compound  space group  measured  theory  remark  result
Mg3Ni3MnO8  R-3m  -  the RPA on the spins' coupling (on r2SCAN+U's orbitals)  -  FM stabilisation energy in the random-phase approximation (RPA) -13 meV per magnetic atom
rock-salt LaSb  Fm-3m  -  HSE06 with spin-orbit coupling  -  HSE06 band gap reduction due to spin-orbit coupling 0.00 eV; Eg (HSE06, no SOC) 0.00 eV
SrLa2Al2O7  Cmmm  -  r2SCAN+rVV10  -  heat of formation -3.59 eV atom⁻¹
Li2Ca4Si4O13  P-1  -  diffusion Monte Carlo on cohesion (with LDA's fixed nodes, against r2SCAN)  -  DMC correction to E_coh -0.01 eV atom⁻¹
CuAl3P2Se2  P-4m2  -  r2SCAN meta-GGA  -  heat of formation -0.74 eV atom⁻¹
α-Fe2O3(01-12) surface  -  Fe2O3 (R-3c): mean surface energy = 1.357 J/m²  r2SCAN meta-GGA  -  specific surface energy 1.24 J/m2
BaFe2H6  P6/mmm  -  r2SCAN meta-GGA  the crystal is unstable  energy required to liberate one H2 molecule -0.06 eV per molecule
Mn3CoB4  Pm  -  r2SCAN meta-GGA  -  elastic shear modulus 176 GPa; E-modulus 430 GPa
NaSbP2S6  P2_1  -  r2SCAN meta-GGA  -  heat of formation -0.52 eV atom⁻¹
As4S  Pmma  -  r2SCAN meta-GGA  -  bulk modulus B 21 GPa
Ca5Ac2  I4/mmm  -  r2SCAN meta-GGA  -  volume per atom 44.1 Å³/atom
BaDy2NiO5  Immm  volume = 13.75 Å³/atom (diffraction)  r2SCAN+U  -  volume per atom 13.7 Å³/atom
ordered Sb2Se1.5S1.5  Pmc2_1  Sb2Se1.5S1.5 (alloy, Pnma): band gap = 1.33 eV (nanostructure, optical absorption)  HSE06, with r2SCAN's spin-orbit correction  -  calculated energy gap of the cell's light-absorbing material 1.61 eV
CdZn4Se4S  Imm2  -  r2SCAN+rVV10  -  elastic shear modulus 27 GPa; E-modulus 70.2 GPa
Ti6Ge5(010) surface  Ibam  -  r2SCAN meta-GGA  -  work function φ 4.45 eV
Ru3Al2Si  Cmmm  -  r2SCAN meta-GGA  -  elastic shear modulus 132 GPa; E-modulus 335 GPa
Fe3Zn4  P63/m  -  r2SCAN meta-GGA  -  bulk modulus B 126 GPa
BiCrTeO6(10-12) surface  P-31c  -  r2SCAN meta-GGA  -  specific surface energy 0.94 J/m2
La3VO6  Cmc2_1  -  r2SCAN+U  the magnetic order is undecided  largest atom-resolved magnetic moment 1.44 Bohr magnetons; magnetic polarization J 0.15 T; energy by which FM order is favored over the best competing order 0.0 meV per magnetic atom
SrCaMgP2  Cmc2_1  -  HSE06 hybrid DFT  -  calculated smallest valence-to-conduction band separation at the same k-point 2.04 eV
shandite-type Ni3Sn2S2  R-3m  -  r2SCAN meta-GGA  -  bulk modulus B 82 GPa
MnFe2B4  Immm  -  r2SCAN meta-GGA  -  volume per atom 7.9 Å³/atom
Li4BeF6  Cc  -  r2SCAN meta-GGA  -  volume per atom 9.9 Å³/atom
ordered Mg0.75Zn0.25S(110) surface  P-43m  -  r2SCAN meta-GGA  -  specific surface energy 0.64 J/m2
BaCa2P2  P-3m1  -  AFQMC on cohesion (against r2SCAN)  -  ΔE_coh (AFQMC − DFT) -0.17 eV atom⁻¹
Ba2MnO3  C2/c  Ba2MnO3 (Cc): volume = 17.88 Å³/atom (diffraction)  r2SCAN meta-GGA  -  volume per atom 17.4 Å³/atom
Mn2VAl  Fm-3m  -  r2SCAN meta-GGA  -  elastic shear modulus 82 GPa; E-modulus 195 GPa
gamma-LiFeO2  I4_1/amd  LiFeO2 (cubic, Fm-3m): density = 4.368 g/cm³ (single crystal)  r2SCAN meta-GGA  -  ρ 4.43 g/cm^3; formation energy ΔEcp relative to the most competing phases 24 meV atom⁻¹; E_coh 4.89 eV atom⁻¹
SnTaS2  P6_3/mmc  -  r2SCAN meta-GGA  -  net spin moment 0.00 μB/atom
Li3P11  Cm  -  rev-vdW-DF2  -  heat of formation -0.28 eV atom⁻¹
GeI2Cl2(31-2) surface  C2/c  -  r2SCAN+rVV10  -  specific surface energy 0.11 J/m2
RhO2  P42/mnm  -  r2SCAN meta-GGA  the magnetic order is undecided  largest atom-resolved magnetic moment 0.32 Bohr magnetons; magnetic polarization J 0.26 T; magnitude of the spin polarization at the Fermi level 21 %; energy by which FM order is favored over the best competing order 0.0 meV per magnetic atom